Simulation summary

According to LDA, zinc-blende MgSe in F-43m (remark: without LO-TO splitting) has a maximum zone-center phonon frequency (no LO-TO splitting) of 279 1/cm.
At the MACE-MPA-0 (machine-learned potential) level, MgHgZnS3 in #156 (-2.4% equibiaxial strain in (0001)) shows a mean atomic volume of 22.8 Å3/atom.
According to PBEsol, Bi2PbTiO6 in Pmm2 has a ΔE_f of -1.70 eV/atom.
According to WC, Cd2HgTe3 in #44 has a Debye temperature from elastic wave velocities of 141.2 K.
At the Buckingham (force field) level, rutile titania in #136 shows a total energy with respect to the C2/m structure of -154.3 meV per atom.
According to SevenNet-0 (machine-learned potential), Mg2GeSiO6 in #9 has a G_VRH of 61.30 GPa and an isotropic Young's modulus in the Voigt–Reuss–Hill (VRH) scheme of 150.1 GPa.
According to GFN1-xTB (tight binding), In3Ga5P8 in #156 has a mean atomic volume of 23.6 Å3/atom.
According to PET-OMat-S (machine-learned potential), 3R-copper indium oxide has a mean atomic volume of 14.2 Å3/atom. When it is measured, the volume is 13.60 Å³/atom (diffraction).